Simulation summary

r2SCAN gives ordered Mg0.75Cd0.25Te [P-43m] (under uniaxial strain of -1% in the [111] direction) a lattice constant a of 6.475 Å, a density of 4.256 g/cm³, a mean distance to the nearest neighbour of 2.793 Å, a shortest distance from Mg to its first shell of neighbours of 2.786 Å, a longest distance from Mg to its first shell of neighbours of 2.794 Å and a mean transverse strain of 0.286 %.
r2SCAN gives ordered Sn0.3Ge0.6Si0.1 [R3m] a lattice constant a of 4.192 Å, a lattice constant c of 51.40 Å, a density of 5.222 g/cm³ and a mean distance to the nearest neighbour of 2.495 Å.
Measurements on SnS (Pnma) find a = 11.201, b = 3.988, c = 4.332 Å (powder XRD, on the paper's own axes) and a density of 5.08 g/cm³ (288 to 298 K). r2SCAN predicts that α-SnS has a lattice constant a of 11.38 Å, a lattice constant b of 3.958 Å, a lattice constant c of 4.548 Å, a density of 4.887 g/cm³, a mean distance to the nearest neighbour of 2.634 Å and a shortest distance from S to its first shell of neighbours of 2.634 Å.
In experiments on unstrained InVO4 (phase not stated), the density is 4.61 g/cm³ (crystalline phase). r2SCAN predicts that InVO4-V ((001) plane strained biaxially by +3%) has a lattice constant a of 4.880 Å, a lattice constant b of 5.800 Å, a lattice constant c of 4.821 Å, a density of 5.595 g/cm³, a mean distance to the nearest neighbour of 1.838 Å and a shortest distance from In to its first shell of neighbours of 2.100 Å.
r2SCAN gives ordered AgCl0.75Br0.25 [I-42m] (under uniaxial strain of +1.5% in the [001] direction) a lattice constant a of 6.005 Å, a lattice constant c of 12.28 Å, a density of 4.632 g/cm³, a mean distance to the nearest neighbour of 2.607 Å, a shortest distance from Ag to its first shell of neighbours of 2.592 Å and a longest distance from Ag to its first shell of neighbours of 2.701 Å.
r2SCAN gives CuZn2AlSe4 [I-42m] a lattice constant a of 5.630 Å, a lattice constant c of 11.19 Å, a density of 5.029 g/cm³ and a mean distance to the nearest neighbour of 2.418 Å.
Experimentally, RbI (cubic, Fm-3m) has a density of 3.55 g/cm³ (298 K). HSE06 gives RbI [P63/mmc] a lattice constant a of 5.141 Å, a lattice constant c of 9.027 Å, a density of 3.413 g/cm³, a mean distance to the nearest neighbour of 3.729 Å and a mean distance from I to its 6 nearest neighbours of 3.729 Å.
r2SCAN predicts that Hf2PdSi2 [Immm] has a lattice constant a of 3.792 Å, a lattice constant b of 5.371 Å, a lattice constant c of 8.090 Å, a density of 10.47 g/cm³, a mean distance to the nearest neighbour of 2.534 Å and a shortest distance from Si to its first shell of neighbours of 2.349 Å.
r2SCAN gives K4IBrCl2F4 [Amm2] a lattice constant a of 5.410 Å, a lattice constant b of 5.413 Å, a lattice constant c of 19.70 Å, a density of 2.937 g/cm³, a mean distance to the nearest neighbour of 2.446 Å and a shortest distance from Cl to its first shell of neighbours of 2.229 Å.
Experiment gives unstrained CaZn2P2 (trigonal P-3m1 Zintl phase) a = 4.038, c = 6.836 Å (powder X-ray diffraction refinement). r2SCAN gives CaZn2P2 [P-3m1] (under uniaxial strain of +1.5% in the [11-20] direction) a lattice constant a of 4.019 Å, a lattice constant c of 6.793 Å, a density of 4.032 g/cm³, a mean distance to the nearest neighbour of 2.523 Å, a shortest distance from Zn to its first shell of neighbours of 2.422 Å and a longest distance from Zn to its first shell of neighbours of 2.514 Å.
r2SCAN gives NaInSe2 [P-3m1] ((0001) plane strained biaxially by -1%) a lattice constant a of 3.940 Å, a lattice constant c of 7.092 Å, a density of 5.150 g/cm³, a mean distance to the nearest neighbour of 2.826 Å, a shortest distance from In to its first shell of neighbours of 2.763 Å and a longest distance from In to its first shell of neighbours of 2.763 Å.
r2SCAN predicts that Cr2Mn3Al [P4/mmm] (P = 20 GPa) has a lattice constant a of 2.748 Å, a lattice constant c of 8.319 Å, a density of 7.817 g/cm³, a mean distance to the nearest neighbour of 2.347 Å, a shortest distance from Al to its first shell of neighbours of 2.461 Å and a longest distance from Al to its first shell of neighbours of 2.751 Å.